Computed values

Within PBEsol, AlCrN₁₆Zr₁₂ (#123) (remark: the magnetic order is undecided) is found to have a maximum local magnetic moment of 2.10 Bohr magnetons, a μ_0M of 0.00 T, an absolute value of the spin polarization at E_F of 0.00 % and an energy by which FM order is favored over the best competing order of -2 meV per magnetic atom. Within r2SCAN, Mn2TiO6 (P-31m) (remark: the magnetic order is undecided) is found to have a maximum local magnetic moment of 2.56 Bohr magnetons, a μ_0M of 0.68 T and an energy by which FM order is favored over the best competing order of 0.0 meV per magnetic atom. Cs₆Ni₅O₁₁ (#2) was studied in r2SCAN+U (remark: the magnetic order is undecided), where its maximum local magnetic moment equals 0.81 Bohr magnetons, its μ_0M equals 0.10 T and its energy by which FM order is favored over the best competing order equals 0.0 meV per magnetic atom. GeO₄W (#65) was studied in r2SCAN+U, where its maximum local magnetic moment equals 0.85 Bohr magnetons, its μ_0M equals 0.00 T and its energy by which FM order is favored over the best competing order equals -282 meV per magnetic atom. Ba₈O₂₄Pb₂Sb₃Sn₃ (#221) was studied in r2SCAN (remark: the magnetic order is undecided), where its maximum local magnetic moment equals 0.08 Bohr magnetons, its μ_0M equals 0.01 T and its absolute value of the spin polarization at E_F equals 8 %. CrNbO₄ (#113) was studied in r2SCAN+U, where its maximum local magnetic moment equals 2.43 Bohr magnetons, its μ_0M equals 0.00 T and its energy by which FM order is favored over the best competing order equals -2 meV per magnetic atom. CsYMnS3 (Cmcm) was studied in r2SCAN+rVV10, where its maximum local magnetic moment equals 4.00 Bohr magnetons, its μ_0M equals 0.00 T and its energy by which FM order is favored over the best competing order equals -82 meV per magnetic atom. B₄MnRe (#59) was studied in r2SCAN, where its maximum local magnetic moment equals 1.27 Bohr magnetons, its μ_0M equals 0.00 T, its absolute value of the spin polarization at E_F equals 0.00 % and its energy by which FM order is favored over the best competing order equals -45 meV per magnetic atom. Fe2Al (I4/mmm) was studied in r2SCAN, where its maximum local magnetic moment equals 2.61 Bohr magnetons, its μ_0M equals 1.54 T, its absolute value of the spin polarization at E_F equals 20 % and its energy by which FM order is favored over the best competing order equals 74 meV per magnetic atom. ordered W₀.₅Mo₀.₅O₂ (#13) was studied in r2SCAN+U, where its maximum local magnetic moment equals 1.75 Bohr magnetons and its μ_0M equals 0.00 T. Fe2CoNi (Fm-3m) was studied in r2SCAN, where its maximum local magnetic moment equals 3.13 Bohr magnetons, its μ_0M equals 2.24 T, its absolute value of the spin polarization at E_F equals 79 % and its energy by which FM order is favored over the best competing order equals 166 meV per magnetic atom. Within HSE06, Nb2O3F3 (P2) (remark: the magnetic order is undecided) is found to have a maximum local magnetic moment of 0.37 Bohr magnetons, a μ_0M of 0.00 T and an energy by which FM order is favored over the best competing order of -16 meV per magnetic atom. BeLa₃S₄Te₃Ti (#173) was studied in r2SCAN, where its maximum local magnetic moment equals 0.62 Bohr magnetons and its μ_0M equals 0.00 T. Al₃Ir₂ (#139) was studied in r2SCAN (remark: the magnetic order is undecided), where its maximum local magnetic moment equals 0.33 Bohr magnetons, its μ_0M equals 0.00 T, its absolute value of the spin polarization at E_F equals 0.00 % and its energy by which FM order is favored over the best competing order equals -1 meV per magnetic atom. Within r2SCAN+U, CuF₆Pt (#2) (remark: the magnetic order is undecided) is found to have a maximum local magnetic moment of 0.82 Bohr magnetons, a μ_0M of 0.12 T and an energy by which FM order is favored over the best competing order of 0.0 meV per magnetic atom. Within r2SCAN, AlNiO₂ (#12) is found to have a maximum local magnetic moment of 0.85 Bohr magnetons, a μ_0M of 0.00 T and an energy by which FM order is favored over the best competing order of -18 meV per magnetic atom. Within r2SCAN+U, Cu₂LaO₄ (#15) (remark: the magnetic order is undecided) is found to have a maximum local magnetic moment of 0.63 Bohr magnetons, a μ_0M of 0.14 T and an energy by which FM order is favored over the best competing order of 1 meV per magnetic atom. Sc6Fe16Ga7Ge (Fm-3m) was studied in r2SCAN, where its maximum local magnetic moment equals 2.87 Bohr magnetons, its μ_0M equals 1.08 T, its absolute value of the spin polarization at E_F equals 23 % and its energy by which FM order is favored over the best competing order equals 5 meV per magnetic atom. Mo₂Te₆Ti (#8) was studied in r2SCAN+rVV10 (remark: the magnetic order is undecided), where its maximum local magnetic moment equals 0.51 Bohr magnetons, its μ_0M equals 0.00 T, its absolute value of the spin polarization at E_F equals 0.00 % and its energy by which FM order is favored over the best competing order equals -4 meV per magnetic atom. Fe₅O₈ (#212) was studied in r2SCAN+U, where its maximum local magnetic moment equals 3.76 Bohr magnetons, its μ_0M equals 0.32 T, its absolute value of the spin polarization at E_F equals 100 % and its energy by which FM order is favored over the best competing order equals -250 meV per magnetic atom. Within r2SCAN+U, Be₄CuO₅ (#115) is found to have a maximum local magnetic moment of 0.63 Bohr magnetons, a μ_0M of 0.00 T and an energy by which FM order is favored over the best competing order of -17 meV per magnetic atom. Within r2SCAN, H₃NiSr (#194) (remark: the magnetic order is undecided) is found to have a maximum local magnetic moment of 0.24 Bohr magnetons, a μ_0M of 0.00 T, an absolute value of the spin polarization at E_F of 0.00 % and an energy by which FM order is favored over the best competing order of -2 meV per magnetic atom. Sr4ONH2 (R-3m) was studied in r2SCAN+rVV10 (remark: the magnetic order is undecided), where its maximum local magnetic moment equals 0.08 Bohr magnetons, its μ_0M equals 0.07 T and its absolute value of the spin polarization at E_F equals 75 %. Within r2SCAN+U, Cr₂F₅ (#15) is found to have a maximum local magnetic moment of 3.06 Bohr magnetons, a μ_0M of 0.00 T and an energy by which FM order is favored over the best competing order of -9 meV per magnetic atom. Experimentally, Cr2F5 (C2/c) has an ordered moment of 3.59 μB (for Cr, the larger of two sites', assigned to Cr²⁺, at 2 K, by neutron diffraction, on a powder). MgMnSi (#62) was studied in r2SCAN, where its maximum local magnetic moment equals 3.41 Bohr magnetons, its μ_0M equals 0.00 T, its absolute value of the spin polarization at E_F equals 0.00 % and its energy by which FM order is favored over the best competing order equals -120 meV per magnetic atom. Cu₆LiMn (#225) was studied in r2SCAN, where its maximum local magnetic moment equals 3.88 Bohr magnetons, its μ_0M equals 0.00 T, its absolute value of the spin polarization at E_F equals 0.00 % and its energy by which FM order is favored over the best competing order equals -42 meV per magnetic atom. Within r2SCAN+rVV10, S₆TaV₂ (#11) is found to have a maximum local magnetic moment of 1.32 Bohr magnetons, a μ_0M of 0.21 T and an absolute value of the spin polarization at E_F of 100 %. Within r2SCAN, Ba2YCu (Cmcm) is found to have a maximum local magnetic moment of 0.07 Bohr magnetons, a μ_0M of 0.00 T, an absolute value of the spin polarization at E_F of 0.00 % and an energy by which FM order is favored over the best competing order of -36 meV per magnetic atom. Within r2SCAN+U, MnFeO3 (P-1) is found to have a maximum local magnetic moment of 3.88 Bohr magnetons, a μ_0M of 0.23 T and an energy by which FM order is favored over the best competing order of -147 meV per magnetic atom. iseite (Mn₂Mo₃O₈) was studied in r2SCANh, where its maximum local magnetic moment equals 4.16 Bohr magnetons, its μ_0M equals 0.00 T and its energy by which FM order is favored over the best competing order equals -17 meV per magnetic atom. In experiments on it, the ordered moment is 4.2 μB (for Mn, 2 K, neutron powder diffraction). Bi2Ru2O7 (Fd-3m) was studied in r2SCAN, where its maximum local magnetic moment equals 0.97 Bohr magnetons, its μ_0M equals 0.00 T, its absolute value of the spin polarization at E_F equals 0.00 % and its energy by which FM order is favored over the best competing order equals -78 meV per magnetic atom. Within r2SCAN, AlO₆W₂ (#136) is found to have a maximum local magnetic moment of 0.16 Bohr magnetons, a μ_0M of 0.00 T and an energy by which FM order is favored over the best competing order of -17 meV per magnetic atom.